formula  space group  system  theory  remark  result  measured
Sr3AsBr3  Pm-3m, cubic  -  GGA-PBEsol  -  direction-averaged optical dielectric constant 5.016; long-wavelength index of refraction (isotropic average) 2.240; optical birefringence (extraordinary minus ordinary) 0.000  -
Ga3AsSb2  P3m1  -  r2SCAN+rVV10  doubtful  density of states N(E) averaged over approximately EF ± 0.4 eV 0.038 states/eV per atom  -
Ga3AlP4  P-43m, cubic  -  SCAN  -  theoretical energy gap 1.91 eV  -
hexagonal gallium(II) sulfide  -  freestanding sheet, number of layers: 2  HSE06@PBE  -  E_vac − E_VBM 6.45 eV  GaS (P63/mmc): ionisation energy = 6.5 eV
MoTiN2  P-3m1, trigonal  -  GGA-PBE  -  V/N 9.9 Å³ per atom  -
HfZrO4  Pc  neutral Zr vacancy, 24-atom cell  GGA-PBE  -  theoretical largest gap near EF 3.674 eV; theoretical energy separation between the highest filled and lowest empty states 0.000 eV  -
MoW2S3Se3  Cm, monoclinic  -  r2SCAN+rVV10  doubtful: it includes the strain energy of another functional's geometry  formation enthalpy -0.81 eV/atom  -
Janus SnSSe  P3m1, trigonal  freestanding sheet, number of layers: 4  PBE+D3  doubtful  electron affinity (EA) 5.06 eV  -
orthorhombic zinc germanium nitride  -  -  PET-OMat-S+D3(BJ) (machine-learned potential)  -  V/N 11.5 Å³ per atom  volume = 11.40 Å³/atom (diffraction)
Al2In3As2Sb3  Imm2, orthorhombic  -  PET-OMat-S (machine-learned potential)  -  compression modulus 46 GPa  -
HgCd2STe2  Imm2, orthorhombic  -  GGA-PBEsol  -  V/N 30.8 Å³ per atom  -
Bi3SbTe6  Pm  sheet, 1 layer  PBE+D3(BJ)  doubtful  energy of cleavage 0.39 J/m²  -
rutile-type silica  -  (100) slab, d_slab = 6.3 Å  HSEsol  -  E_vac − E_VBM 10.07 eV  SiO2 (amorphous): ionisation energy = 9.4 eV
Pt4TeS3Se4  -  freestanding sheet  RPBE  -  theoretical energy gap 1.43 eV  -
GeSc2SeTe3  Imm2, orthorhombic  (010) slab, d_slab = 8.6 Å  HSEsol  -  E_vac − E_VBM 4.67 eV  -
Janus PtSSe  P3m1, trigonal  freestanding sheet, number of layers: 3  DFT-LDA  doubtful  work function φ 5.81 eV  -
AlGaN2  P4/mmm, tetragonal  V_{N}[0] center (next to 4 Al and 2 Ga), +0.8% biaxial (001) strain, 32-atom supercell, elemental reference states  GGA-PBEsol  -  ΔEf 4.16 eV  -
L12-ordered Pd3Ni  -  -  MEAM (force field)  -  isotropic aggregate VS 2.240 km s⁻¹; Debye temperature (elastic) 311.9 K  -
W2SSe3  Pmn21, orthorhombic  freestanding sheet, number of layers: 3  PBE+D3(BJ)  doubtful  electron affinity (EA) 4.33 eV  -
Zn5S4Se  R3m, rhombohedral  -  optB88-vdW  -  theoretical largest gap near EF 1.859 eV; theoretical energy separation between the highest filled and lowest empty states 1.859 eV  -
AlIn  P4/mmm  Pb substituting for In, 1 in 16  r²SCAN  doubtful: the k-mesh, or the interpolation on it, may be too coarse  unit-cell edge length a 3.226 angstrom; c-axis length 4.143 angstrom  -
BaSeO3  P21/m  (010) surface, 8.5 Å film  GGA-PBEsol  -  E_vac − E_VBM 5.98 eV  -
AlGa3O6  Cm, monoclinic  -  HSE06@PBE  -  theoretical energy gap 4.15 eV  Al0.5Ga1.5O3 (alloy, monoclinic beta, C2/m): band gap = 5.15 eV (film, XPS energy loss onset)
Mo2W3Si10  C2/m, monoclinic  V_{Si}[0] center (next to 1 Mo, 5 Si and 4 W), 30-atom simulation cell  r²SCAN  -  avg. 1NN radial relaxation around the defect (+ outward, − inward) -0.019 angstrom; maximum host-atom displacement Δr_max 0.127 angstrom  -
Co2Sb  P4/nmm  -  GGA-PBEsol  -  formation enthalpy 0.02 eV/atom  -
Hf4C3N  Pm-3m, cubic  N_{C}[0] center, 32-atom host supercell, chemical potentials taken from the elemental phases  r²SCAN  -  ΔEf -1.89 eV  -
LaYO3 (lanthanum yttrium oxide)  R32, rhombohedral  Ba_{Y} center, 1 of 6 replaced  r2SCAN+rVV10  -  net spin magnetization integrated over the cell 1 μ_B; maximum local spin moment 0.153 μ_B  -
CdHf  -  slab model of the (110) surface, slab thickness ca. 9 Å, Miller indices {100} referred to the underlying cubic lattice  DFT-LDA  -  density of states N(E) averaged over approximately EF ± 0.2 eV 0.798 states/eV per atom  -
Mg4Cs8Sb3AsI4  P1, triclinic  -  DFT-LDA  -  crystallographic density Dx 4.117 g cm⁻³; average distance from each atom to its closest neighbor 3.123 angstrom; unit-cell edge length a 9.188 angstrom; lattice parameter b 9.339 angstrom; c-axis length 10.61 angstrom; average nearest-neighbor distance around As (CN = 2) 2.510 angstrom  -
SiC (silicon carbide)  Imm2, orthorhombic  N_{C} center, +2.25% equibiaxial strain parallel to (110), N doping level 6.25%  HSE  -  theoretical largest gap near EF 1.606 eV; theoretical energy separation between the highest filled and lowest empty states 0.000 eV  undoped SiC (4H, P63mc): band gap = 3.3 eV (indirect)
Ba2LaCu2TlO7  Pmm2  neutral Cu vacancy, 26-atom cell, from the pure elements  MACE-MPA-0 (machine-learned potential)  -  ΔEf 1.01 eV  -
TiSiN2O  Cc  -  r²SCAN  doubtful  orientationally averaged effective hole mass (harmonic average) 2.435 mₑ  -